UNi2Sn (space group Fm-3m); HSE06 hybrid DFT; mean atomic volume 16.8 Å^3/atom [experiment: volume 17.05 Å³/atom (diffraction)]
C9H11ClN2O (space group P-1, #2), at 1 GPa; PET-OMAD-S+D3(BJ) (machine-learned potential); mean atomic volume 8.9 Å^3/atom [experiment: C9H11ClN2O (P-1) at ambient pressure: volume 10.41 Å³/atom (293 K, diffraction)]
LaN2O2SiY (space group P3m1, #156); LAK; mean atomic volume 17.1 Å^3/atom
Hf2SeTe (space group P-6m2, #187); r2SCAN meta-GGA (remark: doubtful); mean atomic volume 21.1 Å^3/atom
Ir2SSeSn2 (space group Pc, #7), +1.2% biaxial strain in the (010) plane; HSE06 hybrid DFT; mean atomic volume 19.7 Å^3/atom
Hf2Si (space group I4/mcm), -3% uniaxial strain along [100]; r2SCAN meta-GGA; mean atomic volume 18.2 Å^3/atom
Be8HfSc3 (space group Fmmm, #69); PET-MAD-S 1.6 (machine-learned potential); mean atomic volume 13.9 Å^3/atom
Co4Ga3Ge (space group P4/mmm, #123); r2SCAN meta-GGA (remark: doubtful); mean atomic volume 11.7 Å^3/atom
AgCu3Ga4Pt8 (space group Immm, #71); r2SCAN meta-GGA; mean atomic volume 14.3 Å^3/atom
C24H20ClNO2Se2 (space group P-1, #2); rVV10; mean atomic volume 10.7 Å^3/atom
BiCuInNi3 (space group P-6m2, #187); PET-OMat-S (machine-learned potential); mean atomic volume 15.3 Å^3/atom
BaS (space group Pm-3m), at 3 GPa; HSE06 hybrid DFT; mean atomic volume 26.4 Å^3/atom [experiment: BaS (Fm-3m) at ambient pressure: volume 32.58 Å³/atom (diffraction)]
Pb3S3SeZn (space group Pmmm, #47); r2SCAN meta-GGA; mean atomic volume 25.0 Å^3/atom
C3Si (space group Pmma); SevenNet-l3i5 (machine-learned potential) (remark: doubtful: it relaxed to a cell whose proportions differ from the given one's by over 8%); mean atomic volume 8.0 Å^3/atom
AgIrLa (space group Imma, #74); HISS+SOC; mean atomic volume 20.4 Å^3/atom
SiSe2 (space group P-3m1); HSE06+D3(BJ); mean atomic volume 20.1 Å^3/atom [experiment: SiSe2 (Ibam): volume 28.28 Å³/atom (diffraction)]
L12-ordered CoPt3, +2% biaxial strain in the (110) plane; vdW-DF-cx; mean atomic volume 14.6 Å^3/atom [experiment: unstrained CoPt3 (Pm-3m): volume 14.06 Å³/atom (diffraction)]
C6H8N2O2 (space group P21/c, #14), at 6 GPa; HSE06+D3(BJ); mean atomic volume 6.9 Å^3/atom [experiment: C6H8N2O2 (P21/c) at ambient pressure: volume 9.31 Å³/atom (293 K, diffraction)]
PtSn4 (space group Ccce); r2SCAN meta-GGA; mean atomic volume 23.9 Å^3/atom [experiment: volume 23.39 Å³/atom (diffraction)]
AlHf2NbO8 (space group I-4m2, #119); AM05; mean atomic volume 11.9 Å^3/atom
Pt6STe5 (space group R32, #155); DFT (PBEsol); mean atomic volume 20.6 Å^3/atom
BrPoSb (space group P3m1, #156); vdW-DF-cx; mean atomic volume 32.8 Å^3/atom
AlTiZn (space group P63/mmc, #194), -2% uniaxial strain along [1-100]; r2SCAN meta-GGA; mean atomic volume 15.1 Å^3/atom
GaI4In2Na (space group P2/m, #10); r2SCAN meta-GGA; mean atomic volume 38.6 Å^3/atom